Simulation summary

We ran PBE+D3(BJ) on Ge substituting for Ga in β-GaSe (space group P63/mmc) (under -0.8% of biaxial strain in the (0001) plane, 1 in 16) and found that its substitution energy is 1.55 eV.
When substitutional Sb (SbS) in S (space group P3₂21) (1 out of 27) is calculated with r²SCAN (remark: doubtful: it includes the strain energy of another functional's geometry), the substitution energy is 0.36 eV.
When the (101̄0) surface of MoW₂ (space group P3̄m1) (slab thickness = 11.5 Å) is calculated with PBE (remark: doubtful: it includes the strain energy of another functional's geometry), the surface energy γ is 3.50 J m-2.
We ran PBEsol on a slab model of the (112̄0) surface of NbN (thickness of about 9 Å, with substitution of the outermost Nb by Ta) and found that its theoretical band gap is 0.00 eV.
When trigonal SbI₃ is calculated with PBE+D3(BJ), the volume per atom is 40.4 Å³ per atom. Experiment gives SbI3 (R-3) a volume of 42.20 Å³/atom (diffraction).
We ran PBEsol on the (11-20) surface of In2NAs (space group R3m) (5.8 Å film) and found that its electron affinity (EA) is 4.59 eV.
We ran LDA on the (112̄0) surface of Sn₅Ba (space group P6/mmm) (slab thickness = 10.7 Å) and found that its E_vac − EF is 4.01 eV.
We ran r²SCAN on LaBC (space group I4mm) and found that its volume per atom is 19.0 Å³ per atom.
When a slab model of the (110) surface of SnPbTe₂ (approx. thickness: 10 Å, orientation: {100} (parent cubic basis), substitution: Ge for outermost Sn) is calculated with HSE06@PBE, the theoretical smallest valence-to-conduction band gap at the same k-point is 0.741 eV.
When a N dopant on an O site (NO) (site 5 of 7) in Mn₃Na₂O₇ (space group P1̄) (1 out of 14) is calculated with LDA+U, the total spin moment per cell is 17 μ_B and the largest single-site spin moment (m_max) is 2.967 μ_B.
When the (110) surface of WMoN (space group Imma) (6.0 Å film) is calculated with PBE, the density of electronic states g(E) within roughly 0.2 eV on either side of the Fermi level is 0.931 states/eV per atom.
We ran RPBE on a P dopant on a Si site (PSi) (site 5 of 5) in SnSi₅C₆ (space group P3m1) (1 out of 15) (remark: doubtful: it includes the strain energy of another functional's geometry) and found that its substitution energy is 2.24 eV.
We ran PBE on neutral vanadium on the Ga site in VGaC₂ (space group R3m) (28 atoms per supercell) and found that its total spin moment per cell is 0.004 μ_B and its largest single-site spin moment (m_max) is 0.001 μ_B.
When GaAlAs₂ (space group P4/mmm) is calculated with LDA, the density of electronic states g(E) within roughly 0.4 eV on either side of the Fermi level is 0.436 states/eV per atom and the alloy formation enthalpy from the Fm3̄m parent compounds AlAs and GaAs is 3.178 meV/atom.
We ran r²SCAN on the (100) surface of HfO₂ (space group Pca2₁) (slab thickness = 10.4 Å) (remark: doubtful: it includes the strain energy of another functional's geometry) and found that its surface energy γ is 1.63 J m-2.
When neutral Ir on the W site (IrW) (site 2 of 2) in IrRuW₂O₈ (space group Cmm2) (24 atoms per supercell) is calculated with PBEsol, the average outward movement of the atoms coordinating the defect site is 0.050 Å and the displacement d_max of the most displaced host atom is 0.122 Å.
When the (112̄0) surface of Cd₂PI (space group R3m) (slab thickness = 4.3 Å) is calculated with LDA, the ionization energy is 5.81 eV.
When Al₈SrBa (space group C2/m) is calculated with PBE, the unit-cell parameter a is 6.342 Å, the b is 11.36 Å and the c is 6.384 Å.
When a neutral missing C atom (VC) in Ti₃CN₂ (space group P3̄m1) (48-atom supercell, referenced to the pure elements) is calculated with PBEsol, the formation enthalpy is 1.03 eV.
When the (10-10) surface of SnSi3 (space group P-3m1) (14.0 Å film, hydrogen-capped) is calculated with revTPSS, the theoretical band gap is 0.19 eV.
When the (101̄0) surface of AgLi (space group R3̄m) (slab thickness = 5.1 Å) is calculated with PET-OMAD-S (machine-learned potential), the surface energy γ is 0.83 J m-2.
When the (001) surface of rock-salt ScN (slab thickness = 6.8 Å) is calculated with rev-vdW-DF2, the ionization energy is 3.76 eV.
We ran PBEsol on the (110) surface of CuTlSe2 (space group I-42d) (6.2 Å film) and found that its surface energy γ is 0.35 J m-2.
When the (010) surface of SnGeSi₄ (space group Cm) (6.0-Å-thick slab passivated with hydrogen) is calculated with PBEsol, the centre-to-centre vertical distance between the film's highest and lowest atoms other than hydrogen is 4.088 Å and the d_min (non-H atoms only) is 2.342 Å.